First-principles data

Crystal	Symmetry	Theory	Volume [A^3/atom]	observed
aluminate sodalite Ca4Al6WO16	I-43m, #217	BLYP	16	volume = 14.85 Å³/atom (diffraction)
LiSn2As2	R-3m, #166	PBE0	24	-
InI	Cmcm, #63	PBEsol	35	volume = 37.20 Å³/atom (diffraction)
NaCrSi2O6	C2/c	MS2	10	volume = 10.46 Å³/atom (diffraction)